Computed values

## PtPdGeSi (space group Pmc21, #26), (010) surface plane, 12.2-Å-thick slab
revPBE results
work function: 4.02 eV

## Rh (space group Fm-3m, #225), (110) surface plane, 13.4-Å-thick slab
PBE results
work function: 4.38 eV
lab value: work function 4.8 eV ((110) face)

## NbWS3Se (space group Cm, #8), freestanding sheet, N = 2 layers
r2SCAN+D3(BJ) results
remark: doubtful
work function: 5.84 eV

## BiSbSeTe2, chlorine-for-selenium substitution in a sheet, substitution level 1/4
PBE results
work function: 4.08 eV

## anduoite (RuAs2), (100) surface plane, 5.5-Å-thick slab
r2SCAN results
work function: 4.85 eV

## TiGeSi (space group P21/c, #14), (010) surface plane, 4.9-Å-thick slab
PBE results
work function: 3.78 eV

## phi-AgIn2 (space group I4/mcm, #140), (101) surface plane, 10.8-Å-thick slab
PBEsol results
work function: 4.14 eV

## Fe2Co3Ga (space group P4/mmm, #123), (110) surface plane, 8.0-Å-thick slab
PBEsol results
work function: 4.90 eV

## 1T-TiSe2 (space group P-3m1), sheet, 2 layers
PBE+rVV10L results
work function: 5.36 eV

## CoFe (space group Cmme), (110) surface, 9.1 Å film
r2SCAN results
work function: 4.31 eV

## LaBi3, (111) surface slab, thickness ≈ 9 Å, Pb substituted for the outermost Bi
PBE results
work function: 3.49 eV

## LaB5C (space group P4mm, #99), (110) surface plane, 14.7-Å-thick slab
PBE results
work function: 4.49 eV

## Nb2SSe3, sheet
PBEsol results
remark: doubtful
work function: 5.65 eV

## BaMn2Sb2 (space group I4/mmm), (101) surface, 8.4 Å film
LDA results
remark: not the ground state
work function: 3.39 eV

## MnP-type PtSi, (001) surface plane, 8.9-Å-thick slab
PBEsol results
work function: 4.85 eV
lab value: PtSi (Pnma): work function 5.4 eV (approximate mid-value of reported values)

## L10 CoPt (space group P4/mmm, #123), (110) surface plane, 11.4-Å-thick slab
PBEsol results
work function: 5.20 eV

## NiSi (space group Pmmn, #59), (010) surface plane, 6.5-Å-thick slab
PBEsol results
work function: 4.90 eV
lab value: NiSi (Pnma): work function 4.84 eV

## ordered TiGe0.5Si1.5 (space group C2, #5), (100) surface plane, 8.4-Å-thick slab
PBEsol results
work function: 4.27 eV

## MgPdO2 (space group R-3m, #166), (10-10) surface plane, 4.4-Å-thick slab
PBEsol results
work function: 4.90 eV

## In (space group Im-3m, #229), (111) surface plane, 4.3-Å-thick slab
r2SCAN results
work function: 4.03 eV
lab value: In (I4/mmm): work function 4.12 eV

## ordered PtGe0.5Si0.5, (100) surface slab, ~10 Å slab cut parallel to {110} of the tetragonal parent structure, with Ti occupying the outermost Ge sites
PBEsol results
work function: 4.53 eV

## Fe2Co (space group Fmmm, #69), (100) surface plane, 7.0-Å-thick slab
PBEsol results
work function: 4.05 eV

## ordered Hf0.5Ti0.5SSe (space group P2/m, #10), freestanding sheet, N = 2 layers
PBE+D3(BJ) results
work function: 5.48 eV

## ordered W0.5Mo0.5TeS, freestanding sheet
PBEsol results
work function: 4.85 eV

## ScNbGa2, (110) film, about 8 Å thick, with Ti for the outermost Nb
PBEsol results
work function: 3.76 eV

## KMgBi, (100) surface slab, thickness ≈ 7 Å, indices referred to the ordered cell, Hg substituted for the outermost K
r2SCAN results
work function: 4.42 eV

## ordered Sc0.5In0.5N (space group I41/amd, #141), (001) surface plane, 4.5-Å-thick slab
optB86b-vdW results
remark: doubtful
work function: 3.97 eV

## Co2GaAs, (001) surface slab, approximately 9 Å thick, indexed in the unit cell of the ordered structure
revPBE results
remark: doubtful
work function: 4.22 eV

## ε-Ti2N (space group P42/mnm), (001) surface, 6.0 Å film
r2SCAN results
work function: 3.10 eV

## Cu2AsBr (space group P3m1, #156), (11-20) surface plane, 3.5-Å-thick slab
PBEsol results
work function: 4.92 eV

## In2TeSe (space group P4/mmm), (110) surface, 12.2 Å film
PBE results
work function: 4.49 eV

## Fe3C, (100) film, about 8 Å thick, with Co for the outermost Fe
r2SCAN results
work function: 4.10 eV